1. SrCaHf2O6 in P4/mmm: HSE06@PBE theoretical smallest direct gap 5.893 eV
2. CdSn3O4, two-dimensional structure: PBEsol theoretical smallest direct gap 1.570 eV
3. 21R-SiC in R3m: PBE theoretical smallest direct gap 2.954 eV; vs lab value: SiC (cubic, F-43m): smallest direct gap 6.0 eV (300 K)
4. GeSi2N4 in Pm, #6, at a pressure of 5 GPa: HSE06@PBE theoretical smallest direct gap 5.396 eV
5. ScGa3O6 in Cm: PBEsol theoretical smallest direct gap 2.440 eV
6. GeSi5 in C2/m, #12, +1% [010] uniaxial strain: HSE06 theoretical smallest direct gap 1.297 eV
7. CsAg3S2 in C2/m, #12: HSE06 theoretical smallest direct gap 1.382 eV
8. Mg2GeSiO6 in R3, #146, +0.5% equibiaxial strain in (0001): PBEsol theoretical smallest direct gap 4.582 eV
9. pyrite-type MgO2: PBE theoretical smallest direct gap 3.991 eV; vs lab value: MgO2 (Pa-3): optical gap 4.41 eV (nanostructure, UV-Vis absorption)
10. zinc-blende HfC: PBE theoretical smallest direct gap 0.302 eV
11. Ge3Si in P63mc, +1.5% shear strain between [0001] and [1-100]: PBE0 theoretical smallest direct gap 1.500 eV
12. BN in Fmm2, #42, -2% [001] uniaxial strain: GW (G0W0 from PBEsol) theoretical smallest direct gap 6.299 eV; vs lab value: BN (hexagonal (layered), P63/mmc): smallest direct gap 6.42 eV (film, 300 K, photocurrent excitation spectroscopy)
13. YGaAl2N4 in Cm, #8: HSE06@PBE theoretical smallest direct gap 3.925 eV
14. Rb2LiRhBr6 in P-3m1, #164, fixed Rb2LiRhCl6 cell: PBEsol theoretical smallest direct gap 1.194 eV
15. InVN2Cl2 in Cm, #8, -3% equibiaxial strain in (100): HSE06 theoretical smallest direct gap 2.785 eV
16. LaLuGeI2, sheet: HSE03 theoretical smallest direct gap 0.806 eV